{"formula": "monoclinic Co2CuAuIn3Al3", "sg": "Pm, monoclinic", "xc": "PBE", "volume [Å^3/atom]": 17.4}
{"formula": "tetragonal Na4MgTe2BrCl", "sg": "I4mm, tetragonal", "xc": "PBE", "volume [Å^3/atom]": 27.4}
{"formula": "orthorhombic TiPtSi", "sg": "Pnma, orthorhombic", "xc": "PBEsol", "volume [Å^3/atom]": 14.5}
{"formula": "tetragonal potassium tetrafluoroaluminate (KAlF4)", "sg": "I-4m2, tetragonal", "xc": "r2SCAN+rVV10", "volume [Å^3/atom]": 14.8, "experiment": "KAlF4 (P4/mbm): volume 13.05 Å³/atom (diffraction)"}
{"formula": "tetragonal FeCoNi", "sg": "I4mm, tetragonal", "xc": "PBEsol", "volume [Å^3/atom]": 10.7}
{"formula": "GeSi3O8", "sg": "C2/m", "xc": "SevenNet-0+D3(BJ) (machine-learned potential)", "volume [Å^3/atom]": 8.3}
{"formula": "orthorhombic Hg2ZnTeS2", "sg": "Imm2, orthorhombic", "xc": "PBE", "volume [Å^3/atom]": 27.5}
{"formula": "trigonal ScInN2", "sg": "P3m1, trigonal", "xc": "r2SCAN+D3(BJ)-ATM", "volume [Å^3/atom]": 14.8}
{"formula": "trigonal sodium chromium disulfide (NaCrS2)", "sg": "P-3m1, trigonal", "xc": "MACE-MPA-0 (machine-learned potential)", "volume [Å^3/atom]": 18.4, "experiment": "NaCrS2 (R-3m): volume 17.67 Å³/atom (4 K, diffraction)"}
{"formula": "SnGe4C", "sg": "P3m1", "xc": "PET-OMat-S (machine-learned potential)", "volume [Å^3/atom]": 21.8}
{"formula": "Nb2O5", "sg": "P2/m", "xc": "SevenNet-l3i5 (machine-learned potential)", "volume [Å^3/atom]": 14.4, "experiment": "Nb2O5 (C2/c): volume 11.91 Å³/atom (diffraction)"}
{"formula": "Mg3Pr", "sg": "Fm-3m", "xc": "PBE", "remark": "not the ground state", "volume [Å^3/atom]": 25.4, "experiment": "volume 25.48 Å³/atom (diffraction)"}
{"formula": "zircon-type LuPO4", "sg": "I41/amd", "xc": "r2SCAN", "volume [Å^3/atom]": 11.5, "experiment": "volume 11.40 Å³/atom (diffraction)"}
{"formula": "tetragonal SrCaPBr", "sg": "P4/mmm, tetragonal", "xc": "PBEsol", "volume [Å^3/atom]": 27.3}
{"formula": "monoclinic InGaPSb", "sg": "Pm, monoclinic", "xc": "PBEsol", "volume [Å^3/atom]": 26.8}
{"formula": "orthorhombic BaSrCuO3", "sg": "Imm2, orthorhombic", "xc": "PBE", "volume [Å^3/atom]": 16.3}